DFT results

According to WC, tetragonal Al-In compound AlIn (P4/mmm, no. 123) has a D(E) averaged from about 0.4 eV below to about 0.4 eV above E_F of 0.434 states/eV per atom.
At the DFT (PBE) level, monoclinic Ge3Si3N8 (Pm, no. 6) (+2.4% biaxial strain in the (100) plane, other dimensions held) shows a mean nearest-neighbor separation of 1.803 Å, a shortest Si–neighbor distance in the first coordination shell of 1.762 Å and a distance from Si to its farthest first-shell neighbor of 1.823 Å.
At the CHGNet 0.3.0 (machine-learned potential) level, fcc copper (+1.6% biaxial strain in the (001) plane) shows a strain energy per atom of 1.473 meV per atom and an average in-plane normal stress (+ tensile, − compressive) of 1.252 GPa.
When PbSe (cubic, Fm-3m) at ambient pressure is measured, the bulk modulus is 47.7 GPa (from elastic constants). According to WC, cubic lead selenide (Fm-3m, no. 225) (at 4 GPa) has a compression modulus of 74 GPa.
At the DFT (PBEsol) level, VW3Ge2Si6 (Cm) (-1% biaxial strain in the (100) plane) shows a lattice parameter along the a axis of 7.928 Å, a lattice parameter b of 4.499 Å, a cell parameter along the c axis of 8.994 Å, a crystallographic density D_x of 9.486 g/cm3, a mean nearest-neighbor separation of 2.575 Å and a shortest Ge–neighbor distance in the first coordination shell of 2.576 Å.
At the PET-OMat-S (machine-learned potential) level, tetragonal Ti-Nb-Co compound TiNbCo6 (P4/mmm, no. 123) shows a volume per atom of 11.8 Å3/atom.
At the DFT (PBEsol) level, Na2ScBiSb (P4/nmm) (+2.4% biaxial strain in the (001) plane) shows a D(E) averaged from about 0.2 eV below to about 0.2 eV above E_F of 0.905 states/eV per atom and an average in-plane normal stress (+ tensile, − compressive) of 2.038 GPa.
Experimentally, TaC (Fm-3m) has a volume of 11.04 Å³/atom (diffraction). According to DFT (PBE), zinc-blende tantalum carbide has a volume per atom of 14.1 Å3/atom.
According to DFT (LDA), tetragonal Au-Ag-Zn compound Au2Ag3Zn3 (P4mm, no. 99) (on the lattice of Au2Ag3Cu3) (remark: doubtful) has a D(E) averaged from about 0.2 eV below to about 0.2 eV above E_F of 0.231 states/eV per atom.
According to DFT (LDA), TaMoSn2S8 (Pmm2) has a volume per atom of 19.9 Å3/atom.
At the DFT (r2SCAN) level, rhombohedral Mg6TeSeO12 (R-3, no. 148) shows a volume per atom of 10.6 Å3/atom.
At the DFT (PBE) level, monoclinic Cd6TeS3Se2 (Cm, no. 8) (+0.5% biaxial strain in the (001) plane) (remark: doubtful) shows a harmonic average of the effective mass of holes over crystal directions of 0.252 m0.
Experiment gives GaN (P63mc) a volume of 11.52 Å³/atom (diffraction). According to DFT (PBE), wurtzite gallium nitride (P63mc, no. 186) has a volume per atom of 11.8 Å3/atom.
According to r2SCAN+rVV10, TaP (P-6m2) (at 10 GPa) has a D(E) averaged from about 0.2 eV below to about 0.2 eV above E_F of 0.131 states/eV per atom.
According to DFT (PBEsol), TlSbGe2N4 (I-4) has a D(E) averaged from about 0.2 eV below to about 0.2 eV above E_F of 0.434 states/eV per atom.
According to PET-MAD-S 1.6 (machine-learned potential), In2GaSb3 (P3m1) has a volume per atom of 33.0 Å3/atom.
At the DFT (PBE) level, monoclinic Mn-Fe-Co compound MnFe2Co (P2/m, no. 10) shows a volume per atom of 11.4 Å3/atom.
According to DFT (LDA), monoclinic Cs4P3Cl3 (Cm, no. 8) has a harmonic average of the effective mass of holes over crystal directions of 4.787 m0.
At the DFT (PBE) level, ScNbNi2 (Pm) shows a lattice parameter along the a axis of 3.053 Å, a lattice parameter b of 4.141 Å, a cell parameter along the c axis of 5.085 Å, a crystallographic density D_x of 6.895 g/cm3, a mean nearest-neighbor separation of 2.620 Å and a lattice angle β of the conventional cell of 107.0 °.
According to DFT (PBE), trigonal yttrium lutetium oxide (YLuO3) (P-3m1, no. 164) (+1% biaxial strain in the (0001) plane) has a calculated smallest direct gap of 4.305 eV.
According to GW (G0W0@PBE), trigonal SnSi4C5 (P3m1, no. 156) has a calculated smallest direct gap of 3.361 eV.
According to r2SCAN+D3(BJ), monoclinic magnesium zinc oxide (Mg6ZnO7) (C2/m, no. 12) (+1% biaxial strain in the (100) plane) has a calculated bandgap energy of 4.41 eV.
At the DFT (PBE) level, TaNbN2 (Pmm2) (+2% biaxial strain in the (010) plane) shows a lattice parameter along the a axis of 2.949 Å, a lattice parameter b of 2.927 Å, a cell parameter along the c axis of 5.222 Å, a crystallographic density D_x of 11.12 g/cm3, a mean nearest-neighbor separation of 2.253 Å and a shortest Nb–neighbor distance in the first coordination shell of 2.258 Å.
Measurements on NiAl (B2 (CsCl type), Pm-3m) at ambient pressure find a = 2.887 Å (stoichiometric). Measurements on NiAl (B2, Pm-3m) at ambient pressure find a density of 5.98 g/cm³. At the DFT (r2SCAN) level, CsCl-type nickel monoaluminide (at 5 GPa) shows a lattice parameter along the a axis of 2.836 Å, a crystallographic density D_x of 6.235 g/cm3, a mean nearest-neighbor separation of 2.456 Å, a shortest Ni–neighbor distance in the first coordination shell of 2.456 Å, a distance from Ni to its farthest first-shell neighbor of 2.456 Å and a ΔV/V_0 of -2.633 %.
At the SevenNet-0 (machine-learned potential) level, rhombohedral magnesium zinc oxide (MgZn5O6) (R3, no. 146) (remark: without LO-TO splitting) shows a highest phonon wavenumber at q = 0 (without LO–TO splitting) of 520 1/cm.
According to PBE+D3, monoclinic Ga4PAsSb2 (Pm, no. 6) (-2.4% uniaxial strain along [100]) has a strain energy per atom of 2.948 meV per atom and an applied uniaxial stress (σ > 0 for tension) of -1.435 GPa.
At the DFT (r2SCAN) level, a sheet of Ba5SnO6 shows an electron band mass of 1.03 m0.
At the DFT (PBEsol) level, trigonal Al3As2Sb (P3m1, no. 156) (+0.75% uniaxial strain along [1-100]) shows a calculated bandgap energy of 0.30 eV.
According to DFT (r2SCAN), orthorhombic hafnium tantalum tungsten carbide (HfTa2W2C5) (Imm2, no. 44) (-1.2% uniaxial strain along [010]) has a volume per atom of 11.0 Å3/atom.
Measurements on LiTaO3 (R-3c) find a = 5.22, c = 13.763 Å (trigonal). Measurements on LiTaO3 (R3c) find a density of 7450 kg/m³ (single crystal, trigonal 3m). At the DFT (PBEsol) level, LiTaO3 (R-3c) shows a lattice parameter along the a axis of 5.183 Å, a cell parameter along the c axis of 13.66 Å, a crystallographic density D_x of 7.392 g/cm3, a mean nearest-neighbor separation of 1.971 Å, a shortest Ta–neighbor distance in the first coordination shell of 1.981 Å and a distance from Ta to its farthest first-shell neighbor of 1.981 Å.
According to DFT (LDA), orthorhombic ruthenium tungsten oxide (RuWO5) (Amm2, no. 38) (+1.5% biaxial strain in the (100) plane, other dimensions held) has a DOS at E_F of 0.234 states/eV per atom.
At the LAK level, FeTaO2Te2 (P2/m) (remark: doubtful: it includes the strain energy of another functional's geometry) shows an E_form of -1.10 eV atom⁻¹.